DFT results

monoclinic GeSiO4 (Pc), Ge(Si) (q = 0) defect, 24-atom simulation cell, with respect to the elemental phases by MACE-MPA-0+D3(BJ) (machine-learned potential) -> formation enthalpy 3.49 eV
tetragonal PbSnO2 (P4mm), freestanding sheet, 3-layer-thick film by DFT-HSE06 -> theoretical band gap 0.31 eV
orthorhombic CsRbAu2Se2 (Amm2) by DFT-PBE -> a-axis length 7.278 Å, length of lattice vector b 7.168 Å, lattice parameter c 8.678 Å, theoretical density 5.651 g/cm3, average nearest-neighbor distance 2.831 Å, minimum nearest-neighbour distance 2.450 Å
rhombohedral CdMgSSe (R3m), (11-20) surface, thickness t = 8.4 Å by LAK -> ionization potential 6.57 eV
orthorhombic W2MoSi6 (Fmmm), (001) surface, thickness t = 6.8 Å by rev-vdW-DF2 (remark: doubtful: it includes the strain energy of another functional's geometry) -> γ_surf 2.60 J m⁻²
rhombohedral SnGeSeTe (R3m) by DFT-r2SCAN (remark: doubtful: the gap is so narrow that the bands may be inverted) -> hole effective mass (harmonic mean over directions) 0.074 m₀
WNbTe4, V(Nb) (q = 0) defect in a sheet, 36-atom simulation cell, with respect to the elemental phases by DFT-r2SCAN -> formation enthalpy 3.17 eV
monoclinic CaV2O6 (calcium metavanadate) (C2/m), (110) surface, thickness t = 6.9 Å by DFT-r2SCAN -> ionization potential 7.77 eV
rhombohedral InGaSe2 (R3m), freestanding sheet, 1L by PBE+D3(BJ) -> theoretical band gap 1.65 eV
rhombohedral BAl5N6 (R3), V(Al) (q = 0) defect (site 2 of 3), calculated in a cell of 48 atoms by DFT-r2SCAN -> net μ_spin per cell 3 μB, highest spin moment of any atom 0.536 μB
zinc-blende CdS (F-43m) by DFT-PBE -> bulk modulus B 54 GPa; vs experiment: CdS (hexagonal, P63mc): bulk modulus = 59 GPa (293 K, polycrystal average from single-crystal data)
orthorhombic BN (boron nitride) (Fmm2) by DFT (LDA) -> average volume per atom 8.7 Å3/atom; vs experiment: BN (F-43m): volume = 5.91 Å³/atom (diffraction)
monoclinic Sb2S3 (antimony sulfide) (C2/m), freestanding sheet, 1L by r2SCAN+rVV10 -> theoretical lowest direct band-gap energy E_dir 1.570 eV; vs experiment: bulk Sb2S3 (Pnma): smallest direct gap = 1.72 eV (single crystal, optical absorption)
monoclinic WGeSi (Cm), (010) surface, thickness t = 9.2 Å by DFT-PBEsol -> work function φ 4.47 eV
Co2C (Pnnm) by WC -> density of electronic states g(E) within roughly 0.2 eV on either side of the Fermi level 0.943 states/eV per atom
RuFe2Pd (P4/mmm) by DFT-PBEsol (remark: not the ground state) -> density of electronic states g(E) within roughly 0.2 eV on either side of the Fermi level 1.584 states/eV per atom, spin polarization P close to the Fermi level -26.47 %, highest spin moment of any atom 2.789 μB
GaP (gallium phosphide), (110) surface, thickness t = 5.8 Å by HSE06@PBE -> theoretical band gap 1.10 eV; vs experiment: bulk GaP (F-43m): band gap = 2.24 eV (300 K)
monoclinic In2GaAl3P3As3 (Cm) by DFT-PBEsol -> hole effective mass (harmonic mean over directions) 0.209 m₀, modulus of rigidity (Hill average) 38.28 GPa, modulus of elasticity (Hill average) 97.58 GPa, maximum phonon frequency at Γ (simulation cell) 414.7 1/cm, mixing enthalpy with respect to R3m GaAlPAs and R3m InAlPAs -2.830 meV/atom, Poisson's ratio νH in the Hill approximation 0.275
trigonal HfTi2N3 (P-3m1), V(N) (q = 0) defect (next to 3 Hf and 3 Ti), 24-atom simulation cell, with respect to the elemental phases by PET-MAD-S 1.6 (machine-learned potential) -> formation enthalpy 3.09 eV
W3Mo5 (Pmmm) by DFT-PBE -> a-axis length 3.169 Å, length of lattice vector b 4.485 Å, lattice parameter c 8.976 Å
orthorhombic RbKAl2F8 (Cmmm) by DFT (LDA) (remark: doubtful) -> hole effective mass (harmonic mean over directions) 3.247 m₀
trigonal Mg2STe (P3m1), V(Mg) (q = 0) defect (next to 1 S and 3 Te), calculated in a cell of 36 atoms by DFT-r2SCAN -> mean radial shift ⟨Δr⟩ of the defect's first neighbours (negative if inward) -0.216 Å, largest displacement of a host atom 0.323 Å
monoclinic Si3Ge3N8 (Pm) by LAK (remark: doubtful: it includes the strain energy of another functional's geometry) -> heat of formation -0.70 eV atom⁻¹
monoclinic Al4As3Sb (Cm), (010) surface, thickness t = 8.2 Å by HSE06@PBE -> theoretical band gap 1.68 eV